{"compound": "CuCoO2 delafossite", "method": "HSE06 hybrid DFT", "computed electronic band gap [eV]": 2.45}
{"compound": "RbTlBi2O4", "space_group": "C2", "method": "HSE06 hybrid DFT", "computed electronic band gap [eV]": 3.17}
{"compound": "RbNa2ScF6", "space_group": "R3c", "method": "HSE06 hybrid DFT", "computed electronic band gap [eV]": 8.71}
{"compound": "BiIrSe", "space_group": "P213", "system": "start: r²SCAN", "method": "GW (G₀W₀@r2SCAN)", "computed electronic band gap [eV]": 1.17}
{"compound": "LiLuPb", "space_group": "F-43m", "method": "r2SCAN meta-GGA", "computed electronic band gap [eV]": 0.00}
{"compound": "α-GaO(OH)", "space_group": "Pnma", "method": "HSE06 hybrid DFT", "computed electronic band gap [eV]": 5.46, "observed": "GaO(OH) (α, Pnma): optical gap 5.27 eV (direct allowed transition, sol-gel dip-coated film on quartz, UV-VIS absorption)"}
{"compound": "Cs2HgS2", "space_group": "I4/mmm", "method": "r2SCAN meta-GGA", "computed electronic band gap [eV]": 2.48}
{"compound": "Fe3O4", "space_group": "Imma", "method": "r2SCAN+U", "computed electronic band gap [eV]": 0.46}
{"compound": "SrB2O4", "space_group": "P21/c", "method": "r2SCAN meta-GGA", "computed electronic band gap [eV]": 6.97}
{"compound": "I", "space_group": "Immm", "method": "r2SCAN+D3", "computed electronic band gap [eV]": 0.00, "observed": "I (phase not stated): band gap 1.3 eV (approximate)"}
{"compound": "SiB2O5", "space_group": "I-4", "method": "DFT (PBE)", "computed electronic band gap [eV]": 6.02}
{"compound": "Ba3Se2Cl2", "space_group": "R-3m", "method": "HSE06 hybrid DFT", "computed electronic band gap [eV]": 3.63}
{"compound": "MnO", "space_group": "I-4m2", "method": "HSE06 hybrid DFT", "computed electronic band gap [eV]": 1.77, "observed": "MnO (Fm-3m): band gap 3.6 eV"}
{"compound": "ordered In0.5Ga0.5Te", "space_group": "Cmc21", "method": "r2SCAN meta-GGA", "computed electronic band gap [eV]": 0.81}
{"compound": "Ba5Ta2O9Cl2", "space_group": "P63/mmc", "method": "r2SCAN meta-GGA", "computed electronic band gap [eV]": 4.15}
{"compound": "AgHg4O4F", "space_group": "C2/c", "method": "r2SCAN meta-GGA", "computed electronic band gap [eV]": 1.26}
{"compound": "LaCl", "space_group": "Fm-3m", "method": "DFT (PBE)", "computed electronic band gap [eV]": 0.00}
{"compound": "perovskite GdVO3", "method": "r2SCAN+U", "computed electronic band gap [eV]": 0.98}
{"compound": "CsF3", "space_group": "R-3m", "method": "PBE0", "computed electronic band gap [eV]": 5.19}
{"compound": "KInS2", "space_group": "I-42d", "method": "DFT (PBE)", "computed electronic band gap [eV]": 1.95}
{"compound": "Cs9Mn5F24", "space_group": "I4/mmm", "method": "r2SCAN+U", "computed electronic band gap [eV]": 1.21}
{"compound": "YMg2Pd3", "space_group": "P-3m1", "method": "r2SCAN meta-GGA", "computed electronic band gap [eV]": 0.00}
{"compound": "K2CoCl6", "space_group": "I4/mmm", "method": "r2SCAN+U+rVV10", "computed electronic band gap [eV]": 0.46}
{"compound": "zircon-type NbBO4", "method": "DD-r2SCANH with spin-orbit coupling", "computed electronic band gap [eV]": 4.71}
{"compound": "Mg4Sb2O9", "space_group": "P-3c1", "method": "r2SCAN meta-GGA", "computed electronic band gap [eV]": 3.73}
{"compound": "Ca2MnRuO6", "space_group": "P21/c", "method": "r2SCAN+U", "computed electronic band gap [eV]": 0.00}
{"compound": "Cs2ZnSn", "space_group": "I4/m", "method": "HSE06 hybrid DFT", "computed electronic band gap [eV]": 0.12}
{"compound": "Ba3Sc4O9", "space_group": "I4/mmm", "method": "r2SCAN meta-GGA", "computed electronic band gap [eV]": 2.35}
{"compound": "high-pressure LiCoPO4", "method": "r2SCANh", "computed electronic band gap [eV]": 3.39, "observed": "LiCoPO4 (Pnma): optical gap 4.6 eV (powder, main absorption edge in diffuse reflectance)"}
{"compound": "spinel CdIn2O4", "method": "r2SCAN+rVV10", "computed electronic band gap [eV]": 1.56}
{"compound": "KAgPdBr6", "space_group": "R3", "method": "HSE06 hybrid DFT", "computed electronic band gap [eV]": 0.86}
{"compound": "TlCuSe", "space_group": "P4/nmm", "method": "r2SCAN meta-GGA", "computed electronic band gap [eV]": 0.21, "observed": "TlCuSe (P4/nmm): band gap 0.56 eV (polycrystal, doped, Arrhenius fit of Hall carrier density)"}